{"compound": "Ca2Ti3O8", "space_group": "C2/m", "method": "HSE06 hybrid DFT", "theoretical min. direct gap [eV]": 4.63, "theoretical band-gap energy (incl. SOC) [eV]": 4.42}
{"compound": "Li₂W₂O₇", "space_group": "P-1, No. 2", "method": "GW (G0W0 from r²SCAN)", "theoretical min. direct gap [eV]": 6.05, "Z_VBM": 0.76, "Z_CBM": 0.80, "theoretical band-gap energy (incl. SOC) [eV]": 5.95, "theoretical minimum direct band gap with spin-orbit coupling [eV]": 6.02, "measured": "optical gap = 4.03 eV (powder, absorption onset in UV-Vis diffuse reflectance), band gap = 4.03 eV (powder, UV-Vis diffuse reflectance)"}
{"compound": "CsNa₃Pa₄O₁₂", "space_group": "Im-3, No. 204", "method": "HSE06 hybrid DFT", "theoretical min. direct gap [eV]": 5.14, "theoretical band-gap energy (incl. SOC) [eV]": 4.35, "theoretical minimum direct band gap with spin-orbit coupling [eV]": 4.46}
{"compound": "Ba₄Bi₂O", "space_group": "P2₁/m, No. 11", "method": "r²SCAN+rVV10", "theoretical min. direct gap [eV]": 0.98, "theoretical band-gap energy (incl. SOC) [eV]": 0.58}
{"compound": "Mn₃O₂F₄", "space_group": "P4₂/mnm, No. 136", "method": "HSE06 hybrid DFT", "theoretical min. direct gap [eV]": 3.13}
{"compound": "Cs2ZnRu(CN)6", "space_group": "Fm-3m", "method": "HSE06 hybrid DFT", "theoretical min. direct gap [eV]": 6.09, "theoretical band-gap energy (incl. SOC) [eV]": 5.74}
{"compound": "perovskite SrHfS₃", "method": "HSE06 hybrid DFT", "theoretical min. direct gap [eV]": 2.32, "theoretical band-gap energy (incl. SOC) [eV]": 2.22, "theoretical minimum direct band gap with spin-orbit coupling [eV]": 2.22}
{"compound": "α-cristobalite GeO₂", "method": "HSE06 hybrid DFT", "theoretical min. direct gap [eV]": 5.45, "theoretical band-gap energy (incl. SOC) [eV]": 5.45, "measured": "GeO2 (rutile, P42/mnm): band gap = 4.68 eV (10 K, optical absorption), band gap = 4.68 eV"}
{"compound": "KYI₄", "space_group": "C2/m, No. 12", "method": "HSE06 hybrid DFT", "theoretical min. direct gap [eV]": 3.22, "theoretical band-gap energy (incl. SOC) [eV]": 2.83, "theoretical minimum direct band gap with spin-orbit coupling [eV]": 3.02}
{"compound": "Fr2PaCl6", "space_group": "P-3m1", "method": "HSE06 hybrid DFT", "theoretical min. direct gap [eV]": 3.40}
{"compound": "Pd₂ZrO₆", "space_group": "P-31m, No. 162", "method": "HSE06 hybrid DFT", "theoretical min. direct gap [eV]": 2.83, "theoretical band-gap energy (incl. SOC) [eV]": 2.81}
{"compound": "LiBaCeO₃", "space_group": "Cmcm, No. 63", "method": "HSE06 hybrid DFT", "theoretical min. direct gap [eV]": 1.92}
{"compound": "Tl₃Cd₂SnF₉", "space_group": "P-3m1, No. 164", "method": "HSE06 hybrid DFT", "theoretical min. direct gap [eV]": 3.18, "theoretical band-gap energy (incl. SOC) [eV]": 2.99, "theoretical minimum direct band gap with spin-orbit coupling [eV]": 2.99}
{"compound": "C₁₃H₂₀O₃", "space_group": "P-1, No. 2", "method": "r²SCAN+rVV10", "theoretical min. direct gap [eV]": 3.84}
{"compound": "RbZn(HSeO₃)₂Cl", "space_group": "P2/c, No. 13", "method": "HSE06 hybrid DFT", "theoretical min. direct gap [eV]": 6.08, "theoretical band-gap energy (incl. SOC) [eV]": 5.89}
{"compound": "Ca₂HgAs₂", "space_group": "Cmc2₁, No. 36", "method": "HSE06 hybrid DFT", "theoretical min. direct gap [eV]": 0.93, "theoretical band-gap energy (incl. SOC) [eV]": 0.88, "theoretical minimum direct band gap with spin-orbit coupling [eV]": 0.88}
{"compound": "Cs₃NpS₄", "space_group": "Cmmm, No. 65", "method": "HSE06 hybrid DFT", "theoretical min. direct gap [eV]": 1.48}
{"compound": "2H-VS₂", "space_group": "P6₃/mmc, No. 194", "method": "HSE06 hybrid DFT", "theoretical min. direct gap [eV]": 0.88}
{"compound": "SrIr2O6", "space_group": "P-31m", "method": "HSE06 hybrid DFT", "theoretical min. direct gap [eV]": 1.37}
{"compound": "Cu3MnV4O14", "space_group": "P1", "method": "HSE06 hybrid DFT", "theoretical min. direct gap [eV]": 2.10}
{"compound": "C₁₂H₂₁ClO₃Sn₂", "space_group": "P-1, No. 2", "method": "HSE06 hybrid DFT", "theoretical min. direct gap [eV]": 5.38, "theoretical band-gap energy (incl. SOC) [eV]": 5.35, "theoretical minimum direct band gap with spin-orbit coupling [eV]": 5.39}
{"compound": "MnNb(PO₄)₂", "space_group": "P2₁/m, No. 11", "method": "HSE06 hybrid DFT", "theoretical min. direct gap [eV]": 2.08}
{"compound": "GaSnF₅", "space_group": "Immm, No. 71", "method": "HSE06 hybrid DFT", "theoretical min. direct gap [eV]": 5.36, "theoretical band-gap energy (incl. SOC) [eV]": 4.29, "theoretical minimum direct band gap with spin-orbit coupling [eV]": 5.33}
{"compound": "GeAsP", "space_group": "P1, No. 1", "method": "HSE06 hybrid DFT", "theoretical min. direct gap [eV]": 1.12, "theoretical band-gap energy (incl. SOC) [eV]": 0.65}